Calculated properties

When SnGe₇ in P-4m2 is calculated with AM05 (remark: doubtful: it includes the strain energy of another functional's geometry), the formation energy from the elements is 0.0 eV per atom.
When Ga₄BN₂As₃ in R3m is calculated with DFT-PBEsol, the formation energy from the elements is 0.3 eV per atom.
When CaNb₂S₆ in C2/m (-3% [100] uniaxial strain) is calculated with hybrid DFT (HSE06), the atomic volume is 24 Å^3/atom.
We ran AM05 on hexagonal tungstia in P6/mmm (shear strain of +1.12% between the [1-100] and [0001] directions) and found that its E_strain is 0.353 meV per atom and its shearing stress is 0.673 GPa.
When NaCl-type scandium monophosphide is calculated with MACE-MPA-0 (machine-learned potential), the arithmetic mean of the Voigt and Reuss shear moduli is 73.77 GPa, the Hill-averaged Young's modulus is 178.2 GPa, the C11 is 239.6 GPa, the C12 is 32.59 GPa, the C44 is 58.65 GPa and the Poisson's ratio ν_H in the Hill approximation is 0.208.
When ZnHF in Pmn2₁ (lattice fixed to that of MgHF) is calculated with DFT (r2SCAN), the directionally averaged hole effective mass (harmonic mean) is 0.608 m_e and the median of the energy distribution of optical transitions is 6.636 eV.
We ran SCAN+rVV10 on Nb₇C₂N₅ in Immm (+2% biaxial strain parallel to (010), zero out-of-plane strain) and found that its mean density of states in a window of roughly ±0.4 eV centred on E_F is 0.421 states/eV per atom.
We ran DFT-PBEsol on BaGe₅ in P6/mmm and found that its lowest Γ-point phonon frequency excluding acoustic modes (imaginary reported as negative) is 49.66 cm^-1.
We ran DFT-PBEsol on Zn₂Ga₃AlO₈ in R-3m and found that its CBM effective mass is 0.26 m_e.
We ran BEEF-vdW on CuAlOTe in P4/nmm and found that its mean density of states in a window of roughly ±0.2 eV centred on E_F is 0.453 states/eV per atom.
When Pb₂Hg₄SSe₅ in P3m1 is calculated with r2SCAN+rVV10, the formation energy from the elements is -0.3 eV per atom.
We ran PBEsol+DMFT on TiFeRhGe in F-43m and found that its long-time d-shell moment in the paramagnet (maximum over sites) is 1.020 μ_B, its largest instantaneous d-shell moment m_inst is 1.878 μ_B and its quasiparticle mass enhancement is 2.352.
When MnGeSe₄ in C2/m (magnetic moments reversed on every other (110) plane) is calculated with DFT (LDA), the mean density of states in a window of roughly ±0.4 eV centred on E_F is 0.485 states/eV per atom and the highest spin magnetic moment among all atomic sites is 3.123 μ_B.
When Fe₂TeS₆ in P4₂/mnm (at a pressure of 15 GPa) is calculated with DFT-PBEsol, the atomic volume is 16 Å^3/atom.
We ran SevenNet-0 (machine-learned potential) on Hf₃Sn in Pm-3m and found that its atomic volume is 22 Å^3/atom.
We ran rev-vdW-DF2 on RbTiBr3 in P63/mmc (remark: doubtful: it includes the strain energy of another functional's geometry) and found that its formation energy from the elements is -1.6 eV per atom.
We ran r2SCAN+rVV10 on La2Co2Pb in R-3m and found that its mean density of states in a window of roughly ±0.2 eV centred on E_F is 1.024 states/eV per atom.
When C₁₀H₁₅N₃S₈ in P1 is calculated with r2SCAN+D3(BJ), the atomic volume is 13 Å^3/atom.
When CaAuAg₃ in I4mm is calculated with HSE12+SOC, the computed energy gap is 0.0 eV.
When Cr2Pt3 in I4/mmm is calculated with DFT-PBEsol, the atomic volume is 13 Å^3/atom.
We ran PET-OMAD-S (machine-learned potential) on HfTaAl in P6₃/mmc and found that its bulk modulus K is 135 GPa.
We ran SOGGA11 on MnGe2SeTe2 in I4/mmm (remark: not the ground state) and found that its magnetic moment is 0.8 Bohr magnetons per atom.
When PbTe (lead monotelluride) in Cmcm is calculated with PET-MAD-S 1.6 (machine-learned potential), the atomic volume is 35 Å^3/atom. Experimentally, PbTe (Fm-3m) has a volume of 33.73 Å³/atom (diffraction).
We ran rMS-RPBEl on CuGa2Te4 in I-42m (started as Fmm2) and found that its formation energy from the elements is -0.2 eV per atom.